crystal	space group	system	observed	functional	remark	result
FeSi-type RuSi	-	+1.5% biaxial strain in the (001) plane	-	CHGNet 0.3.0 (machine-learned potential)	-	volume per atom 13.1 A^3/atom
Ga5AlN4P2	P3m1, trigonal	-1.5% biaxial strain in the (0001) plane	-	PET-MAD-S 1.6 (machine-learned potential)	-	total energy per atom referenced to zero strain 5.008 meV per atom; half-trace of the in-plane stress tensor (compression negative) -3.956 GPa
GaAlBAs3	C2221, orthorhombic	-	-	WC	-	CBM effective mass 0.33 m_0
zinc-blende GaAs	F-43m	+0.75% biaxial strain in the (110) plane	unstrained GaAs (F-43m): highest zone-centre phonon = 269.1 cm⁻¹ (polycrystal, 295 K, micro-Raman)	MACE-MPA-0 (machine-learned potential)	without LO-TO splitting	highest-frequency Γ mode without LO–TO splitting 245 cm-1
beta-PbF2	-	+3% biaxial strain in the (111) plane	unstrained PbF2 (Fm-3m): highest zone-centre phonon = 257 cm⁻¹ (300 K, Raman scattering)	BLYP	without LO-TO splitting	highest-frequency Γ mode without LO–TO splitting 240 cm-1
MoAl5	P6322, hexagonal	-	-	EAM (force field)	-	compression modulus 66 GPa
Tl2NiAlF7	Imma, orthorhombic	-	-	PBE+U	-	E_form -2.79 eV atom⁻¹
In2GaAl3N6	Cm, monoclinic	-2.25% biaxial strain in the (001) plane	-	DFT-PBEsol	-	computed VBM–CBM gap 1.68 eV
TiZrO4	Pmmn	-	TiZrO4 (alloy, Pbcn): band gap = 3.65 eV (diffuse reflectance at room temperature)	GW (G0W0 from PBEsol)	-	computed VBM–CBM gap 3.82 eV
CuFe	P-6m2, hexagonal	-3% biaxial strain in the (10-10) plane	-	EAM (force field)	-	total energy per atom referenced to zero strain 12.85 meV per atom; half-trace of the in-plane stress tensor (compression negative) -5.946 GPa
VMoC	P3m1, trigonal	-	-	DFT-r2SCAN	-	mean density of states in a window of roughly ±0.2 eV centred on EF 0.473 states/eV per atom; average Fermi velocity 4.843 10⁵ m/s
GaIn2P3	Cmcm	-	-	PET-MAD-S 1.6 (machine-learned potential)	-	volume per atom 23.1 A^3/atom
FeCoNi2B2	Fmm2, orthorhombic	+1.5% shear strain between [100] and [010]	-	SevenNet-l3i5 (machine-learned potential)	-	total energy per atom referenced to zero strain 0.599 meV per atom; shear stress 1.464 GPa
Mg2Pb	P-3m1	-	-	EAM (force field)	doubtful: it relaxed to a cell whose proportions differ from the given one's by over 8%; without LO-TO splitting	highest-frequency Γ mode without LO–TO splitting 219 cm-1
Ti2TaMoSi4	Pmm2, orthorhombic	-	-	PET-OMAD-S (machine-learned potential)	-	E_form -0.46 eV atom⁻¹
TiMoAl6	P4/mmm, tetragonal	+1% uniaxial strain along [001]	-	DFT (LDA)	-	computed VBM–CBM gap 0.00 eV